{"formula": "monoclinic LuYSi₂O₇", "sg": "C2", "case": "-1.5% (001) biaxial strain", "xc": "DFT (PBE)", "unit-cell edge length a [Å]": 6.741, "b lattice parameter [Å]": 8.820, "c [Å]": 4.837, "mass density [g/cm^3]": 5.093, "avg. NN distance rNN [Å]": 1.744, "d_min(Si–first shell) [Å]": 1.637}
{"formula": "monoclinic Al₄Fe₂Be₅", "sg": "C2/m", "xc": "DFT (PBE)", "unit-cell edge length a [Å]": 7.536, "b lattice parameter [Å]": 4.372, "c [Å]": 7.810, "mass density [g/cm^3]": 3.529, "avg. NN distance rNN [Å]": 2.306, "interaxial angle β in the conventional cell [°]": 104.5}
{"formula": "InGaS3", "sg": "R3c", "xc": "DFT (PBE)", "unit-cell edge length a [Å]": 6.447, "c [Å]": 17.33, "mass density [g/cm^3]": 4.483, "avg. NN distance rNN [Å]": 2.437}
{"formula": "B2 NbRu", "sg": "Pm-3m", "xc": "DFT (PBEsol)", "unit-cell edge length a [Å]": 3.137, "mass density [g/cm^3]": 10.44, "avg. NN distance rNN [Å]": 2.717, "expt.": "a = 3.176 Å (β austenite, B2, high-temperature phase)"}
{"formula": "trigonal Cd₃Se₂Te", "sg": "P3m1", "case": "uniaxially strained by +2.25% along [0001]", "xc": "DFT (PBEsol)", "unit-cell edge length a [Å]": 4.372, "c [Å]": 11.03, "mass density [g/cm^3]": 5.666, "avg. NN distance rNN [Å]": 2.675, "d_min(Se–first shell) [Å]": 2.642, "longest Se bond length in the first coordination shell [Å]": 2.671}
{"formula": "rock-salt YSb", "sg": "Fm-3m", "case": "at 2 GPa", "xc": "DFT (PBEsol)", "unit-cell edge length a [Å]": 6.059, "mass density [g/cm^3]": 6.290, "avg. NN distance rNN [Å]": 3.030, "d_min(Y–first shell) [Å]": 3.030, "longest Y bond length in the first coordination shell [Å]": 3.030, "volumetric strain [%]": -2.868, "expt.": "YSb (Fm-3m) at ambient pressure: a = 6.165 Å (diffraction), density 5.97 g/cm³ (298 K)"}
{"formula": "monoclinic Sn₃TiSe₈", "sg": "P2/m", "xc": "r2SCAN+D3(BJ)", "unit-cell edge length a [Å]": 6.160, "b lattice parameter [Å]": 7.556, "c [Å]": 6.550, "mass density [g/cm^3]": 5.642, "avg. NN distance rNN [Å]": 2.639, "interaxial angle β in the conventional cell [°]": 90.30}
{"formula": "hexagonal Fe₃V₇B₈", "sg": "P6/mmm", "xc": "DFT (PBE)", "unit-cell edge length a [Å]": 7.891, "c [Å]": 3.057}
{"formula": "Na2AlInSi4O12", "sg": "C2", "case": "-1.2% biaxial strain in the (001) plane", "xc": "DFT (PBE)", "unit-cell edge length a [Å]": 9.689, "b lattice parameter [Å]": 8.836, "c [Å]": 5.403, "mass density [g/cm^3]": 3.703, "avg. NN distance rNN [Å]": 1.742, "d_min(Si–first shell) [Å]": 1.597}
{"formula": "trigonal AlIn₂P₃", "sg": "P3m1", "case": "uniaxially strained by -1.6% along [0001]", "xc": "DFT (PBE)", "unit-cell edge length a [Å]": 4.114, "c [Å]": 9.896, "mass density [g/cm^3]": 4.001, "avg. NN distance rNN [Å]": 2.464, "d_min(In–first shell) [Å]": 2.534, "longest In bond length in the first coordination shell [Å]": 2.563}
{"formula": "cubic Ga₄Ni₉Sc₃", "sg": "Pm3̄m", "xc": "DFT (PBE)", "unit-cell edge length a [Å]": 5.959}
{"formula": "orthorhombic ordered NiGe₀.₅Si₀.₅", "sg": "Pmn2₁", "xc": "DFT (PBE)", "unit-cell edge length a [Å]": 3.391, "b lattice parameter [Å]": 5.331, "c [Å]": 5.742, "mass density [g/cm^3]": 6.979, "avg. NN distance rNN [Å]": 2.323, "d_min(Ge–first shell) [Å]": 2.367}